Compound & Space group & System & Theory & Remark & Result & experimental value \\
\hline
BN & Fmm2 & - & r2SCAN+rVV10 & - & energy relative to the P63/mmc structure -0.23 meV/atom & - \\
ordered Mg₀.₇₅Hg₀.₂₅ & Pm3̄m & - & DFT-PBE & doubtful & mean Fermi velocity 10.05 10⁵ m/s & - \\
TaNbCN & Cm & uniaxial strain ε = +1.2% along [100] & DFT-PBE & - & lattice constant a 7.836 Å; lattice constant b 3.000 Å; lattice constant c 5.226 Å; density 11.02 g/cm³; mean distance to the nearest neighbour 2.230 Å; shortest distance from Nb to its first shell of neighbours 2.223 Å & - \\
Mo₂VN₃ & P6̄ & - & DFT-PBEsol & - & volume 10 Å³ per atom & - \\
CaMgNH & C2 & - & PET-OMat-S (machine-learned potential) & - & bulk modulus 69 GPa & - \\
AgTaO₃ & R3̄c & uniaxial strain ε = +1.5% along [11̄00] & DFT-PBEsol & - & lattice constant a 5.535 Å; lattice constant c 13.73 Å; density 9.300 g/cm³; mean distance to the nearest neighbour 2.067 Å; shortest distance from Ag to its first shell of neighbours 2.366 Å; longest distance from Ag to its first shell of neighbours 2.391 Å & unstrained AgTaO3 (perovskite type): density 9.244 g/cm³ (X-ray cell volume) \\
Ba₂ZrTiO₆ & Amm2 & - & DFT-PBE & - & calculated smallest direct gap 3.113 eV & - \\
Sc₂SSe₂ & - & 2D sheet & DFT-PBEsol & - & energy of formation -1.7 eV per atom & - \\
Al4NPSb2 & R3m & at 1 GPa & DFT (r2SCAN) & - & change in volume -1.370 % & - \\
hexagonal La₂O₃ & P3̄m1 & +1.6% isotropic strain within the (0001) plane & GW (G0W0 from PBE) & - & calculated band gap 5.0 eV & unstrained La2O3 (P-3m1): band gap 5.4 eV (single crystal, optical absorption edge) \\
GaAlO3 & Cm & +1.5% biaxial strain in the (001) plane & DFT-PBEsol & - & energy relative to the unstrained cell 4.933 meV/atom; mean in-plane stress, positive in tension 5.260 GPa & - \\
W4MoN5 & Cm & - & DFT-PBE & - & density of states within about 0.2 eV of the Fermi level 0.541 states/eV per atom & - \\
TiCoGe₂ & P4/mmm & - & MACE-MPA-0 (machine-learned potential) & - & lowest optical phonon at the zone centre (negative if imaginary) 89.13 cm⁻¹ & - \\
Zr2Si4C3Ge3 & P3m1 & - & PBE+SOC & - & density of states within about 0.4 eV of the Fermi level 0.135 states/eV per atom & - \\
hexagonal close-packed Ta & - & - & MS2 & doubtful & mean Fermi velocity 4.704 10⁵ m/s & - \\
NaAlSi₂O₆ jadeite & - & +1.5% isotropic strain within the (001) plane & PBE+D3(BJ) & - & mean electron mass 0.44 electron masses & - \\
MoSTe & R3m & P = 4 GPa & DFT (LDA) & - & volume 19 Å³ per atom & - \\
ordered InSe₀.₅S₀.₅ & P6̄m2 & -0.8% isotropic strain within the (0001) plane & HSE06@PBE & - & calculated band gap 1.4 eV & - \\
FeCoTi₄O₈ & F4̄3m & - & PET-OMat-S (machine-learned potential) & without LO-TO splitting & top optical phonon 587 cm⁻¹ & - \\
Fe₂Co₂PtNi & Amm2 & +2% isotropic strain within the (001) plane & DFT-PBE & - & lattice constant a 2.945 Å; lattice constant b 5.765 Å; lattice constant c 17.36 Å; density 10.90 g/cm³; mean distance to the nearest neighbour 2.463 Å; shortest distance from Pt to its first shell of neighbours 2.647 Å & - \\
CrFeB₄ & P6̄m2 & [11̄00] axis strained by +2%, remaining dimensions unchanged & DFT (LDA) & - & calculated band gap 0.0 eV & - \\
ordered Sn₀.₂₅Ge₀.₇₅Se & Pm & uniaxial strain ε = -1.5% along [010] & GLLB-SC & - & calculated smallest direct gap 1.383 eV & - \\
ordered Ga₀.₇₅Al₀.₂₅N & P3m1 & +0.5% isotropic strain within the (0001) plane & PET-OMat-S (machine-learned potential) & - & volume 12 Å³ per atom & - \\
tetragonal K₂SnCl₆ & P4/mnc & (001) plane strained biaxially by +3.6%, remaining dimensions unchanged & DFT-PBE & - & energy relative to the unstrained cell 3.825 meV/atom; mean in-plane stress, positive in tension 0.485 GPa & - \\